First-principles data

Hf–BeTe(001) interface | r2SCAN with HSE06 band edges (remark: this method failed a lab check: a barrier's change between two contacts on one III–V crystal; this method failed a lab check: a barrier's change between two nitrides or other such compounds on Si or Ge) | n-type barrier height 1.02 eV | p-type barrier height 1.39 eV
trigonal HfTaNb2P3S in P3m1 | r2SCAN meta-GGA | shear modulus of elasticity 118 GPa | Young's modulus E 292 GPa
CaTiO3(010)/RbLaO2(10-14) | r2SCAN+rVV10 with HSE06 band edges | hole barrier from CaTiO3 into RbLaO2 0.104 eV | electron barrier from RbLaO2 into CaTiO3 -0.715 eV
cubic KTaO3 | a fit to the RPA's screening (on r2SCAN's bands) | inverse screening length 1.40 Å⁻¹
hexagonal Zr-W-Re compound Zr2WRe3 in P6_3/mmc | r2SCAN meta-GGA | cell volume per atom 17.7 A^3/atom
MgO(100) covered by YSi(001) | r2SCAN+rVV10 | shortest nearest-neighbour distance across the interface 2.41 angstrom | potential step due to the interface dipole 1.06 eV
LaVO4(001) covered by La2SiO5(100) | r2SCAN+rVV10 | W_sep 0.980 J m⁻² | shortest nearest-neighbour distance across the interface 2.36 angstrom | potential step due to the interface dipole -1.13 eV
P-62m Pt2Ge(10-10) on F-43m ZnS(110) | r2SCAN+rVV10 | shortest nearest-neighbour distance across the interface 2.31 angstrom | potential step due to the interface dipole -0.152 eV
Im-3m Na(100) on Fm-3m NaBr(100) | r2SCAN+rVV10 (remark: this method failed a lab check: work of separation) | W_sep 0.253 J m⁻²
Ga0.25In0.75As/In0.3125Al0.6875As0.5625Sb0.4375, strained to In0.375Al0.625As (001) | HSE06+SOC | electron barrier from Ga0.25In0.75As into In0.3125Al0.6875As0.5625Sb0.4375 1.03 eV | hole barrier from Ga0.25In0.75As into In0.3125Al0.6875As0.5625Sb0.4375 -0.196 eV | calculated energy gap of Ga0.25In0.75As 0.460 eV | calculated energy gap of In0.3125Al0.6875As0.5625Sb0.4375 1.29 eV
CaO(100) covered by Lu(10-10) | r2SCAN+rVV10 (remark: this method failed a lab check: work of separation) | W_sep 1.28 J m⁻²
rhombohedral La2NBr in R-3m | r2SCAN+rVV10 | bulk modulus 75 GPa
SiO2(001) [P4_12_12]/CaTe(100) | r2SCAN+rVV10 with HSE06 band edges | hole barrier from SiO2 into CaTe -4.50 eV | electron barrier from CaTe into SiO2 1.03 eV
Ta3N in Fddd | r2SCAN meta-GGA | shear modulus of elasticity 96 GPa | Young's modulus E 255 GPa
Nb5N6(10-12) on PbSb2O6(10-11) | r2SCAN+rVV10 with HSE06 band edges (remark: this method failed a lab check: a barrier's change between two metals on one substrate) | n-type barrier height 0.695 eV | p-type barrier height 2.52 eV
NiSb(10-10) covered by CoSi2(110) | r2SCAN+rVV10 | W_sep 1.84 J m⁻² | shortest nearest-neighbour distance across the interface 2.51 angstrom | work function difference (CoSi2 minus NiSb) 0.293 eV
cubic CdS(100) covered by cubic CuI(100), coincidence cell 2 | r2SCAN+rVV10 | W_sep 1.46 J m⁻² | shortest nearest-neighbour distance across the interface 2.21 angstrom | potential step due to the interface dipole -0.152 eV
In(110) on NiWO4(010) | r2SCAN+rVV10 with HSE06 band edges (remark: this method failed a lab check: a barrier's change between two metals on one substrate) | n-type barrier height 0.978 eV | p-type barrier height 2.91 eV
V(110) on BeO(11−20) (wurtzite structure) | r2SCAN+rVV10 | vertical distance across the interface 2.03 angstrom
Pm-3m FeCo(110) on Fm-3m CaF2(110) | r2SCAN+rVV10 (remark: this method failed a lab check: work of separation) | W_sep 0.880 J m⁻²
tetragonal CdAs2 (cadmium arsenide) in I4_122 | r2SCAN+rVV10 | shear modulus of elasticity 22 GPa | Young's modulus E 57 GPa
P-3m1 CaI2(0001) on Cmc21 ZrGeTe4(010) | r2SCAN+rVV10 | W_sep 0.139 J m⁻² | shortest nearest-neighbour distance across the interface 3.83 angstrom | potential step due to the interface dipole -0.0888 eV
P(010) covered by BaTe(100) | r2SCAN+rVV10 | W_sep 0.415 J m⁻² | shortest nearest-neighbour distance across the interface 3.40 angstrom | potential step due to the interface dipole -0.454 eV
BaS(100)/Te(10-10) | r2SCAN+rVV10 with HSE06 band edges | hole barrier from BaS into Te -1.23 eV | electron barrier from Te into BaS 1.42 eV
WN in Pm-3m | r2SCAN meta-GGA | density ρ 14.29 g/cm^3 | ΔE vs. competing phases -14 meV per atom | cohesion energy 6.86 eV/atom | N(EF) 0.26 per eV per atom [experiment: WN (hexagonal, P-6m2): density = 15940 kg/m³]
BeS(100) covered by PbSe(100) | r2SCAN+rVV10 | W_sep 0.644 J m⁻² | shortest nearest-neighbour distance across the interface 2.21 angstrom | potential step due to the interface dipole -0.836 eV
ε-NbN | r2SCAN meta-GGA | bulk modulus 333 GPa [experiment: NbN (hexagonal epsilon-NbN, P63/mmc): bulk modulus = 360 GPa (powder, synchrotron XRD in diamond-anvil cell)]
BeTe(110)/GaP(110) | r2SCAN+rVV10 with HSE06 band edges | hole barrier from BeTe into GaP 0.341 eV | electron barrier from GaP into BeTe 0.512 eV
ZnSnP2(110) covered by CaF2(110) | r2SCAN+rVV10 | W_sep 0.791 J m⁻² | shortest nearest-neighbour distance across the interface 2.13 angstrom | potential step due to the interface dipole -1.97 eV
InSb0.0625As0.9375/Al0.4375In0.5625As, strained to InAs (001) | HSE06+SOC | electron barrier from InSb0.0625As0.9375 into Al0.4375In0.5625As 0.542 eV | hole barrier from InSb0.0625As0.9375 into Al0.4375In0.5625As 0.182 eV | calculated energy gap of InSb0.0625As0.9375 0.212 eV | calculated energy gap of Al0.4375In0.5625As 0.936 eV
YPO4(100)/BaZnO2(10-10) | r2SCAN+rVV10 with HSE06 band edges | hole barrier from YPO4 into BaZnO2 -0.813 eV | electron barrier from BaZnO2 into YPO4 3.08 eV
MgF2(100)/Ge(100) | r2SCAN+rVV10 with HSE06 band edges | hole barrier from MgF2 into Ge -6.69 eV | electron barrier from Ge into MgF2 2.27 eV